DFT results

Task: estimate the DFT-PBEsol result for the ordered Mg0.5Zn0.5O(010) surface [Pmmn] (film 8.5 angstroms in thickness).
Answer: calculated min. direct gap 2.349 eV
As measured, Mg0.5Zn0.5O (alloy, P63mc) has a band gap of 4.5 eV (film).

Q: What does HSE06@PBE give for a two-dimensional crystal of bismuth(III) telluride (Bi2Te3) [R-3m] (thickness 1 layer)?
A: The calculated min. direct gap is 1.873 eV.
Experimentally, bulk Bi2Te3 (R-3m) has a smallest direct gap of 0.18 eV.

Task: estimate the HSE06@PBE result for the (110) surface of Sr2HfSiO6 [Fm-3m] (8.2 Å film).
Answer: calculated min. direct gap 2.772 eV

Task: estimate the PBE0+D3(BJ) result for the Hf2 N2 O1(100) surface [C2/m] (film 11.1 angstroms in thickness).
Answer: calculated min. direct gap 4.104 eV

Task: estimate the PBE+D3(BJ) result for a (100) slab of indium gallium phosphide In2GaP3 [Imm2] (film 8.0 angstroms in thickness).
Answer: calculated min. direct gap 1.414 eV

Q: What does DFT-PBEsol give for the ordered PbS0.5Se0.5(100) surface [P4/nmm] (film 8.6 angstroms in thickness)?
A: The calculated min. direct gap is 1.091 eV.
Measurements on bulk PbS0.5Se0.5 (alloy, Fm-3m) find a band gap of 0.33 eV (300 K).

Task: estimate the PBE+D3(BJ) result for the (001) surface of alpha-cristobalite GeO2 [P41212] (9.0 Å film).
Answer: calculated min. direct gap 2.278 eV
When bulk GeO2 (rutile, P42/mnm) is measured, the band gap is 4.68 eV.

Task: estimate the PBEsol+D3(BJ) result for beryllium dichloride (BeCl2) [P-3m1].
Answer: calculated min. direct gap 6.179 eV

Q: What does PBE0@PBE give for the (100) surface of HfZrO4 [Pmmn] (3.6 Å film)?
A: The calculated min. direct gap is 6.305 eV.

Task: estimate the HSEsol result for the (010) surface of Hg5SeTe4 [Cm] (9.1 Å film).
Answer: calculated min. direct gap 1.217 eV

Task: estimate the DFT-r2SCAN result for the As2 Ga3 In1 Sb2(11-20) surface [P3m1] (film 8.6 angstroms in thickness).
Answer: calculated min. direct gap 1.325 eV

Task: estimate the HSE06@PBE result for the ordered Ge0.25Si0.75(100) surface [Pmn21] (H-terminated 11.6 Å slab).
Answer: calculated min. direct gap 1.567 eV

Task: estimate the AM05 result for a (11-20) slab of copper niobium oxide CuNbO3 [R-3c] (film 10.3 angstroms in thickness).
Answer: calculated min. direct gap 0.923 eV
In the lab, bulk CuNbO3 (C2/m) shows a smallest direct gap of 2.09 eV (powder, diffuse reflectance).

Task: estimate the rev-vdW-DF2 result for a sheet of ZrSe3 [P21/m] (1 layer).
Answer: calculated min. direct gap 0.514 eV

Q: What does DFT-PBE give for a two-dimensional crystal of 2H-molybdenum(IV) telluride (3L)?
A: The calculated min. direct gap is 1.034 eV.
In the lab, bulk MoTe2 (P63/mmc) shows a smallest direct gap of 1.06 eV (spectroscopic ellipsometry).

Q: What does DFT-HSE06 give for the (010) surface of MgZn2O3 [Imm2] (9.8 Å film)?
A: The calculated min. direct gap is 3.365 eV.
In experiments on MgZn2O3 (alloy, P63mc), the band gap is 3.99 eV (film, optical transmission).

Q: What does DFT-PBE give for a (11-20) film of InGaSb2 (about 9 Å thick, with As for the outermost Sb)?
A: The calculated min. direct gap is 1.093 eV.

Q: What does rev-vdW-DF2 give for a two-dimensional crystal of Ge1 Se1 Sn1 Te1 [Pmc21] (3L)?
A: The calculated min. direct gap is 0.788 eV.

Task: estimate the DFT (LDA) result for the lead cadmium sulfide PbCdS2 [Pmn21].
Answer: calculated min. direct gap 1.348 eV

Task: estimate the DFT-PBEsol result for the (110) surface of Sc2YN3 [I4/mmm] (6.9 Å film) (remark: doubtful: the gap is so narrow that the bands may be crossed or inverted).
Answer: calculated min. direct gap 0.038 eV

Q: What does non-SCC DFTB+LJ (tight binding) give for a two-dimensional crystal of rhombohedral boron nitride (4L)?
A: The calculated min. direct gap is 3.936 eV.
Experimentally, BN (hexagonal (h-BN), P63/mmc) has a smallest direct gap of 6.4 eV (film, 300 K, photocurrent spectroscopy).

Q: What does DFT-PBEsol give for the ordered Cd0.5Zn0.5Se(11-20) surface [P3m1] (film 6.2 angstroms in thickness)?
A: The calculated min. direct gap is 1.949 eV.
In experiments on bulk Cd0.5Zn0.5Se (alloy, F-43m), the band gap is 2.1 eV (experimental value quoted from Adachi's 2009 compilation).

Q: What does HSE06@PBE give for a sheet of MoSSe [Cm] (5 layers)?
A: The calculated min. direct gap is 1.705 eV.

Task: estimate the DFT-PBEsol result for a (110) slab of B1 C2 P1 (~11 Å thick ({112} of the parent tetragonal lattice), outermost B replaced by In) (remark: doubtful: the gap is so narrow that the bands may be crossed or inverted).
Answer: calculated min. direct gap 0.641 eV